Simulation summary

Task: estimate the PBE+D4 result for ordered Cd0.5Zn0.5O (P3m1).
Answer: G_Hill 22.46 GPa, aggregate Young's modulus Y (VRH) 62.99 GPa, second-order elastic constant C11 133.2 GPa, second-order elastic constant C12 85.86 GPa, second-order elastic constant C13 89.43 GPa and second-order elastic constant C33 187.1 GPa

Task: estimate the MACE-MPA-0 (machine-learned potential) result for Li4Au2AgAl (R-3m).
Answer: G_Hill 15.82 GPa, aggregate Young's modulus Y (VRH) 43.17 GPa, second-order elastic constant C11 102.5 GPa, second-order elastic constant C12 38.95 GPa, second-order elastic constant C13 20.29 GPa and second-order elastic constant C33 112.5 GPa

Q: What does DFT (PBEsol) give for ordered Sn0.0625Si0.4375Ge0.5 (P-4m2)?
A: The G_Hill is 52.11 GPa, the aggregate Young's modulus Y (VRH) is 127.8 GPa, the second-order elastic constant C11 is 155.7 GPa, the second-order elastic constant C12 is 25.56 GPa and the second-order elastic constant C13 is 51.89 GPa.

Task: estimate the PET-OMat-S (machine-learned potential) result for CuAu-ordered GaAs0.5P0.5.
Answer: G_Hill 42.44 GPa, aggregate Young's modulus Y (VRH) 104.7 GPa, second-order elastic constant C11 129.5 GPa, second-order elastic constant C12 21.05 GPa, second-order elastic constant C13 45.54 GPa and second-order elastic constant C33 106.6 GPa

Task: estimate the MACE-MPA-0 (machine-learned potential) result for ordered Hf0.4Zr0.6O2 (I4/mmm).
Answer: G_Hill 90.25 GPa, aggregate Young's modulus Y (VRH) 240.2 GPa, second-order elastic constant C11 354.7 GPa, second-order elastic constant C12 268.3 GPa, second-order elastic constant C13 87.90 GPa and second-order elastic constant C33 536.2 GPa

Task: estimate the PET-OMat-S (machine-learned potential) result for SnGe2SiO8 (Cmm2).
Answer: G_Hill 118.0 GPa and aggregate Young's modulus Y (VRH) 297.0 GPa

Q: What does DFT (PBEsol) give for copper (remark: doubtful)?
A: The G_Hill is 61.65 GPa, the aggregate Young's modulus Y (VRH) is 166.1 GPa, the second-order elastic constant C11 is 223.3 GPa, the second-order elastic constant C12 is 160.3 GPa, the second-order elastic constant C44 is 96.41 GPa and the ν_VRH is 0.347.
Experiment gives it a shear modulus of 44.1 GPa (polycrystal, 298 K, annealed), a Young's modulus of 117 GPa (hard temper), a C11 of 168.4 GPa (cubic, single crystal, 298 K), a C12 of 121 GPa (fcc, single crystal, 298 K), a C44 of 75.4 GPa (at room temperature, by averaging published measurements, on single crystals) and a Poisson's ratio of 0.33 (fcc, approximate).

Task: estimate the SevenNet-0 (machine-learned potential) result for RuCo3 (Cmc21).
Answer: G_Hill 49.92 GPa, aggregate Young's modulus Y (VRH) 138.6 GPa, ν_VRH 0.388, longitudinal wave speed cL in a polycrystal 5.229 km/s, vt (polycrystal) 2.237 km/s and elastic-constant Debye temperature TD 332.9 K